Within PBEsol, InSrCsBr6 in P312, No. 149 is found to have an incompressibility of 11 GPa. Within PBEsol, Co3Ta4 in P6/mmm, No. 191 is found to have an incompressibility of 246 GPa. Within PBEsol, PtRh2Zr2Y in I4/mmm, No. 139 is found to have an incompressibility of 140 GPa. Within PET-OMat-S (machine-learned potential), Rh2Mn2Ca2AsP3 in C2, No. 5 is found to have an incompressibility of 77 GPa. CdZnCo4Zr2Hf2 in C2, No. 5 was studied in PET-OMat-S (machine-learned potential), where its incompressibility equals 138 GPa. CoCaKH6 in F-43m, No. 216 was studied in PBEsol, where its incompressibility equals 41 GPa. CdZn5Te5Se in Cm, No. 8 was studied in PBEsol, where its incompressibility equals 50 GPa. α-OsP4 in P21/c was studied in PBEsol, where its incompressibility equals 181 GPa. NbNaO2 in R3m, No. 160 was studied in PBEsol, where its incompressibility equals 156 GPa. Ni8Al3B in P422 was studied in HSE06, where its incompressibility equals 163 GPa. Within MACE-MPA-0 (machine-learned potential), Al3BN2As2 in P3m1, No. 156 is found to have an incompressibility of 113 GPa. Within PBEsol, AgK2Rb3O2Te in P-4m2, No. 115 is found to have an incompressibility of 23 GPa. LiPdP in F-43m was studied in PBEsol, where its incompressibility equals 104 GPa. Pt2MoTa in Cmmm, No. 65 was studied in PBEsol, where its incompressibility equals 286 GPa. Within PBEsol, AgSbTe in C2/m, No. 12 is found to have an incompressibility of 40 GPa. Within MACE-MPA-0+D3(BJ) (machine-learned potential), Pb3Mg2BaS6 in C2/m, No. 12 is found to have an incompressibility of 54 GPa. IrCoSb2Te2 in P2_1, No. 4 was studied in PBEsol, where its incompressibility equals 123 GPa. Within PET-MAD-S 1.6+D3(BJ) (machine-learned potential), TaPb2ScO6 in Amm2, No. 38 is found to have an incompressibility of 120 GPa. Within PET-OMAD-S (machine-learned potential), MoGeSi in Fdd2, No. 43 is found to have an incompressibility of 187 GPa. AlTlSSe in Pm, No. 6 was studied in PET-MAD-S 1.6+D3(BJ) (machine-learned potential), where its incompressibility equals 32 GPa. InPd2Ta in P4/mmm, No. 123 was studied in PBEsol, where its incompressibility equals 171 GPa. Au2MgCa in P4/mmm, No. 123 was studied in HISS, where its incompressibility equals 63 GPa. HgSb2Se2Cl2 in C2/m, No. 12 was studied in PBEsol, where its incompressibility equals 20 GPa. Cu5Cr in Cmmm, No. 65 was studied in PBEsol (remark: doubtful: it relaxed to a cell whose proportions differ from the given one's by over 8%), where its incompressibility equals 154 GPa. GaCdZnNaO4 in I-4, No. 82 was studied in WC (remark: doubtful: it relaxed to a cell whose proportions differ from the given one's by over 8%), where its incompressibility equals 85 GPa. Within PET-MAD-S 1.6 (machine-learned potential), Mo2W3Ta2 in R-3m, No. 166 is found to have an incompressibility of 200 GPa. Pb2SrTe3 in P-3m1, No. 164 was studied in PBEsol, where its incompressibility equals 41 GPa. chromium disilicide in Fddd, No. 70 was studied in PET-OMat-S (machine-learned potential), where its incompressibility equals 196 GPa. In experiments on CrSi2 (P6222), the bulk modulus is 172 GPa (single crystal). Within PBEsol, Mo2VTa in C2/m, No. 12 is found to have an incompressibility of 241 GPa. Within HSE06, InLaYAl in F-43m is found to have an incompressibility of 58 GPa. ZrCdNa2O4 in I-4, No. 82 was studied in PBEsol, where its incompressibility equals 60 GPa. Within HSE06, GaAlIn2Se4 in I-42m, No. 121 is found to have an incompressibility of 31 GPa.